First-principles data

Within PBE, a 2D sheet of C (carbon) (remark: without LO-TO splitting) is found to have an ω<sub>max</sub>(Γ) of 1571 1/cm.
rhombohedral perovskite lanthanum aluminate was studied in PBE (remark: without LO-TO splitting), where its ω<sub>max</sub>(Γ) equals 727 1/cm.
Within SevenNet-0 (machine-learned potential), HgLi<sub>2</sub>SiTe<sub>4</sub> (I-42m, #121) (remark: without LO-TO splitting) is found to have an ω<sub>max</sub>(Γ) of 332 1/cm.
Within LDA, SnSi3 (Fmm2) (remark: without LO-TO splitting) is found to have an ω<sub>max</sub>(Γ) of 487 1/cm.
When HgSe (F-43m) is measured, the highest zone-centre phonon is 133 cm⁻¹ (90 K, Raman scattering). Within PBE+D4, tiemannite (mercury selenide) (remark: without LO-TO splitting) is found to have an ω<sub>max</sub>(Γ) of 123 1/cm.
Within PBE, Al<sub>2</sub>CuNi (P4/mmm, #123) (remark: without LO-TO splitting) is found to have an ω<sub>max</sub>(Γ) of 343 1/cm.
Mo3Ti4N7 (C2/m) was studied in PET-OMAD-S (machine-learned potential) (remark: without LO-TO splitting), where its ω<sub>max</sub>(Γ) equals 637 1/cm.
A 2D sheet of Ga<sub>2</sub>SSe was studied in PBE (remark: without LO-TO splitting), where its ω<sub>max</sub>(Γ) equals 332 1/cm.